La3Pd4Ge4 (Immm): theory against experiment

### Debye temperature
| source | value | notes |
|---|---|---|
| lab | 256 K | U3Ni4Si4-type, calorimetric, thermal relaxation calorimetry |
| DFT-r2SCAN | 241 K | calculated |